Calculated properties

graphite (carbon) (No. 194)
functional: rev-vdW-DF2
density: 2.283 g/cm³
mean NN distance: 1.424 Å
cell length a: 2.466 Å
c lattice constant: 6.639 Å
minimum C–neighbor distance d_min: 1.424 Å
experiment: density = 2.25 g/cm³ (hexagonal, 293 K), a = 2.46, c = 6.7 Å (hexagonal)

HfTa2 (No. 227)
functional: DFT (PBE)
density: 14.88 g/cm³
mean NN distance: 2.933 Å
cell length a: 7.843 Å
mean distance d_avg of the 6 nearest atoms from the Ta site: 2.773 Å

Sc8Se3Te (P3m1)
functional: r2SCAN+D3(BJ)
density: 4.333 g/cm³
mean NN distance: 2.817 Å
cell length a: 3.651 Å
c lattice constant: 24.04 Å
mean distance d_avg of the 6 nearest atoms from the Sc site: 3.006 Å

HfVN2 (No. 123), spins alternating (100) planes
functional: DFT (PBEsol)
density: 10.45 g/cm³
mean NN distance: 2.166 Å

CdI2-type palladium ditelluride
functional: rev-vdW-DF2
density: 8.106 g/cm³
mean NN distance: 2.726 Å
cell length a: 4.070 Å
c lattice constant: 5.163 Å
minimum Pd–neighbor distance d_min: 2.726 Å
experiment: density = 8.33 g/cm³ (Cd(OH)2 (C6) type, single crystal, pycnometry), a = 4.03, c = 5.12 Å

CdMgF4 (No. 65)
functional: DFT (PBEsol)
density: 4.501 g/cm³
mean NN distance: 2.039 Å
cell length a: 6.955 Å
lattice constant b: 6.962 Å
c lattice constant: 3.241 Å
mean distance d_avg of the 6 nearest atoms from the Mg site: 2.025 Å

CoF2 (P42/mnm)
functional: DFT (PBEsol)
remark: not the ground state
density: 4.738 g/cm³
mean NN distance: 1.986 Å
cell length a: 4.640 Å
c lattice constant: 3.156 Å
mean distance d_avg of the 6 nearest atoms from the Co site: 2.023 Å
experiment: density = 4.46 g/cm³ (tetragonal), a = 4.69, c = 3.19 Å (rutile, 300 K, quoted from earlier structural studies)

LaLuAl2O6 (Imm2)
functional: DFT (PBE)
density: 7.210 g/cm³
mean NN distance: 1.989 Å
cell length a: 5.334 Å
lattice constant b: 7.527 Å
c lattice constant: 5.321 Å
mean distance d_avg of the 5 nearest atoms from the Lu site: 2.275 Å